Calculated properties

With DFT-PBEsol, we obtain for RbBrF6 (#148) (with the lattice vectors of CsBrF6) (remark: doubtful) a lowest optical phonon at the zone centre (negative if imaginary) of 40.49 cm⁻¹.
Calculations on Pb2Sc2Te5 (#8) with SevenNet-l3i5 (machine-learned potential) yield a lowest optical phonon at the zone centre (negative if imaginary) of 23.26 cm⁻¹.
Calculations on Nb2CGe (#194) (with the lattice vectors of Nb2CIn) with DFT-PBEsol yield a lowest optical phonon at the zone centre (negative if imaginary) of 50.04 cm⁻¹.
With DFT-PBEsol, we obtain for CsCdBr3 (#194) (-0.5% uniaxial strain parallel to [0001]) a lowest optical phonon at the zone centre (negative if imaginary) of 22.10 cm⁻¹, a mean electronic relative permittivity of 3.578, a long-wavelength refractive index (mean over directions) of 1.892 and a birefringence (extraordinary less ordinary index) of 0.042. Experiment gives unstrained CsCdBr3 (P63/mmc) a refractive index of 1.76 (at 1000 nm, quoted in a review table).
Calculations on CaPd2P2 (I4/mmm) (+3% biaxial strain in the (001) plane, other dimensions held) with DFT-PBEsol yield a lowest optical phonon at the zone centre (negative if imaginary) of 77.25 cm⁻¹.
With DFT-r2SCAN, we obtain for SnSi5 (#156) ((0001) biaxial strain, ε = +2.4%) a lowest optical phonon at the zone centre (negative if imaginary) of 72.95 cm⁻¹.
Calculations on MnFe2 (P-3m1) (-1.5% biaxial strain in the (0001) plane) with DFT (LDA) yield a lowest optical phonon at the zone centre (negative if imaginary) of 164.2 cm⁻¹.
With DFT-PBEsol, we obtain for Cd3BeSe3Te (#156) a lowest optical phonon at the zone centre (negative if imaginary) of 28.31 cm⁻¹.